DFT results

Formula  Symmetry  Case  Functional  Formation energy from the elements [eV atom⁻¹]  observed
Sb1 Te5  No. 10  -  optB86b-vdW  -0.01  -
NiZnP2  P-3m1  -  r2SCAN  -0.20  -
ThFe2GaC  Cmcm  -  r2SCAN  -0.29  -
In1 S5 Ta1 Tl2  No. 7  -  r2SCAN  -0.81  -
Ca1 Hf1 Se6 Y2  No. 74  -  r2SCAN  -2.00  -
Cu2FeGa3O7  R3m  -  r²SCAN+U+rVV10  -1.66  -
Ag4 Ni1 Pa1  No. 5  -  r2SCAN  -0.07  -
Li11Nb12O36  P1  -  r2SCAN  -2.75  -
alpha-niobium(IV) oxide  -  non-spin-polarized  r²SCAN+rVV10  -2.83  NbO2 (I41/a): formation enthalpy -796 kJ/mol (298 K, thermochemical tables)
Fe6 Sb1 Sr1  No. 2  -  r2SCAN  -0.23  -
Cu3 O5 Zn2  No. 10  -  r2SCAN  -1.05  -
bismuth trioxide  No. 172  -  r2SCAN  -1.03  Bi2O3 (monoclinic, P21/c): formation enthalpy -574 kJ/mol (298 K)